First-principles data

Task: estimate the PBEsol result for Hg4SeTe3 [R3m].
Answer: density 7.909 g/cm³, mean distance to the nearest neighbour 2.760 Å, lattice constant a 4.547 Å, lattice constant c 44.48 Å and mean distance from the Hg site to its 4 nearest neighbours 2.784 Å

In the lab, HfO2 (P21/c) shows a density of 10.3 g/cm³ (monoclinic, powder) and a = 5.117, b = 5.175, c = 5.291 Å (on the paper's own axes).
Task: estimate the PBE result for monoclinic HfO2.
Answer: density 9.953 g/cm³, mean distance to the nearest neighbour 2.078 Å, lattice constant a 5.143 Å, lattice constant b 5.194 Å, lattice constant c 5.334 Å and β of the conventional cell 99.59 °

Q: What does PBEsol give for Sn4SSe3 [P4/mmm]?
A: The density is 6.063 g/cm³, the mean distance to the nearest neighbour is 2.916 Å, the lattice constant a is 4.155 Å, the lattice constant c is 11.80 Å and the mean distance from the Sn site to its 6 nearest neighbours is 2.942 Å.

In experiments on ScRu (Pm-3m), the density is 7.4 g/cm³ (B2) and a = 3.203 Å (diffraction).
Q: What does PBEsol give for B2 ScRu?
A: The density is 7.619 g/cm³, the mean distance to the nearest neighbour is 2.744 Å, the lattice constant a is 3.169 Å and the mean distance from the Sc site to its 8 nearest neighbours is 2.744 Å.

As measured, MnB (Pnma) has a density of 6.45 g/cm³ (FeB type, directly measured, not X-ray, direct density measurement) and a = 5.56, b = 2.977, c = 4.145 Å (diffraction, on the paper's own axes).
Task: estimate the PBEsol result for FeB-type MnB.
Answer: density 6.765 g/cm³, mean distance to the nearest neighbour 1.969 Å, lattice constant a 5.360 Å, lattice constant b 2.962 Å, lattice constant c 4.067 Å and mean distance from the Mn site to its 7 nearest neighbours 2.153 Å

Q: What does PBEsol give for InB3Al2N6 [P3m1]?
A: The density is 4.460 g/cm³, the mean distance to the nearest neighbour is 1.670 Å, the lattice constant a is 2.904 Å, the lattice constant c is 14.55 Å and the mean distance from the B site to its 4 nearest neighbours is 1.692 Å.

Q: What does PBEsol give for Na2PbO2 [P212121]?
A: The density is 5.677 g/cm³, the mean distance to the nearest neighbour is 2.219 Å, the lattice constant a is 5.030 Å, the lattice constant b is 6.752 Å, the lattice constant c is 9.823 Å and the mean distance from the Pb site to its 3 nearest neighbours is 2.220 Å.

Q: What does PBEsol give for Na2Mg2SiSe [Pmm2]?
A: The density is 2.087 g/cm³, the mean distance to the nearest neighbour is 2.756 Å, the lattice constant a is 4.509 Å, the lattice constant b is 4.682 Å, the lattice constant c is 7.596 Å and the mean distance from the Si site to its 3 nearest neighbours is 2.536 Å.

Q: What does PBE give for Ge3S2Te [P-3m1]?
A: The density is 5.081 g/cm³, the mean distance to the nearest neighbour is 2.783 Å, the lattice constant a is 3.987 Å, the lattice constant c is 9.724 Å and the mean distance from the Ge site to its 6 nearest neighbours is 2.818 Å.

Q: What does PBEsol give for AgSbOS [P3m1]?
A: The density is 5.822 g/cm³, the mean distance to the nearest neighbour is 2.345 Å, the lattice constant a is 3.960 Å, the lattice constant c is 5.832 Å and the mean distance from the Sb site to its 4 nearest neighbours is 2.319 Å.

Task: estimate the PBE result for SrV2 [P4332] (remark: not the ground state).
Answer: density 4.403 g/cm³, mean distance to the nearest neighbour 2.619 Å, lattice constant a 6.588 Å and mean distance from the V site to its 3 nearest neighbours 2.354 Å

As measured, unstrained TiN (Fm-3m) has a density of 5.3 g/cm³ (listed as bulk density).
Task: estimate the PBEsol result for delta-TiN (+1.5% strain applied along the [001] axis).
Answer: density 5.474 g/cm³, mean distance to the nearest neighbour 2.097 Å, shortest distance from Ti to its first shell of neighbours 2.097 Å, longest distance from Ti to its first shell of neighbours 2.133 Å and mean transverse strain -0.218 %

Q: What does PBE give for Pb2HfTiO6 [I4/m]?
A: The density is 9.199 g/cm³, the mean distance to the nearest neighbour is 2.137 Å, the lattice constant a is 5.710 Å, the lattice constant c is 8.159 Å and the mean distance from the Hf site to its 6 nearest neighbours is 2.089 Å.

Measurements on LiAg (Pm-3m) find a density of 5.99 g/cm³ (CsCl type) and a = 3.168 Å (CsCl type).
Q: What does PBE give for β-LiAg [Pm-3m]?
A: The density is 5.950 g/cm³, the mean distance to the nearest neighbour is 2.751 Å, the lattice constant a is 3.176 Å and the mean distance from the Ag site to its 8 nearest neighbours is 2.751 Å.

Experimentally, CO2 (solid, Pa-3) has a density of 1.563 g/cm³ (dry ice).
Task: estimate the PBE result for CO2 [P43212].
Answer: density 3.111 g/cm³, mean distance to the nearest neighbour 1.380 Å, lattice constant a 4.075 Å, lattice constant c 5.659 Å and mean distance from the C site to its 4 nearest neighbours 1.405 Å

Task: estimate the PBE result for RbAgSe [I4/mmm].
Answer: density 3.551 g/cm³, mean distance to the nearest neighbour 2.807 Å, lattice constant a 12.14 Å, lattice constant c 6.912 Å and mean distance from the Se site to its 2 nearest neighbours 2.479 Å